Calculated properties

Calculations on Sn6CuCo in R-3 with PET-OMat-S (machine-learned potential) yield a stiffness matrix element C44 of 20.08 GPa, an isotropic Poisson ratio (VRH) of 0.390, a polycrystalline longitudinal sound velocity of 3.208 km/s, a transverse acoustic velocity v_T in polycrystalline form of 1.361 km/s and a Debye temperature from elastic constants of 159.8 K.
Calculations on the (010) facet of BiMnS2Cl in Pnma (t_film = 3.8 Å) with PBEsol+DMFT (remark: not the ground state) yield a largest screened d-shell local moment in the paramagnetic phase of 4.844 μ_B and a maximum short-time (τ = 0) d-shell moment of 4.860 μ_B.
With PBEsol, we obtain for CuAg3Bi2O6 in Pc a heat of formation of -0.61 eV/atom.
Calculations on the neutral point defect Vac_{In} (site 3 of 5) in In7CuLa2 in P4mm (pure-element reservoirs, 30-atom supercell) with r2SCAN yield a defect formation energy of -0.22 eV.
With MS-B86bl, we obtain for the neutral point defect Vac_{Ge} (site 5 of 7) in Ge7Si5 in Pm (supercell of 24 atoms, under germanium-rich conditions) (remark: doubtful: it includes the strain energy of another functional's geometry) a defect formation energy of 3.10 eV.
With r2SCAN, we obtain for the point defect Ag_{Ir} (site 3 of 3) in Ga3Ir4ScLa2 in C222 (substitution level 1/12) a lattice constant a of 6.025 Å, a b of 6.026 Å, a cell length c of 10.89 Å, a mean distance between the dopant and its 5 nearest neighbours of 2.775 Å and a lattice volume change on a per-atom basis of 1.228 %.
Calculations on RbMnBr3 in P63/mmc with HSE06 (remark: not the ground state) yield a mean atomic volume of 32.9 Å³ per atom. In the lab, RbMnBr3 (P63/mmc) shows a volume of 31.43 Å³/atom (diffraction).
Calculations on the point defect Mg_{Si} in monoclinic Sr2SiO4 (substitution level 1/4) with PBEsol yield a calculated largest energy gap near the Fermi level of 3.660 eV and a calculated occupied-unoccupied gap of 0.261 eV.
With r2SCAN, we obtain for InNb3 in Pm-3n a lattice constant a of 5.307 Å. In the lab, it shows a = 5.304 Å (annealed).
With PET-OMat-S (machine-learned potential), we obtain for wurtzite InAs a bulk modulus B_0 of 47 GPa. Measurements on InAs (F-43m) find a bulk modulus of 57.2 GPa.
Calculations on the neutral point defect Li_{i} in InLiP2O7 in P2_1 (pure-element reservoirs, 44-atom supercell) with r2SCAN yield a defect formation energy of -0.39 eV.
With r2SCAN+rVV10, we obtain for the point defect Bi_{Se} (site 3 of 3) in MoNbSe3Te in P-3m1 (substitution level 1/18) a DOS within ~0.4 eV of E_F of 0.560 states/eV per atom.
With HSE12s, we obtain for the (001) facet of Ga12Mn in Im-3 (t_film = 7.5 Å) a calculated energy gap of 0.00 eV.
With r2SCAN+rVV10, we obtain for the point defect Cr_{Fe} in FeLi2Br4 in Cmmm (substitution level 1/4) (remark: doubtful) a calculated largest energy gap near the Fermi level of 0.632 eV and a calculated occupied-unoccupied gap of 0.231 eV.
With rev-vdW-DF2, we obtain for the neutral point defect Vac_{Pt} (site 2 of 2) in PtRh2Y in C2/m (36 atoms/cell) a DOS within ~0.4 eV of E_F of 0.761 states/eV per atom.
With EV93, we obtain for Zn15Rh in P312 a DOS within ~0.4 eV of E_F of 0.236 states/eV per atom.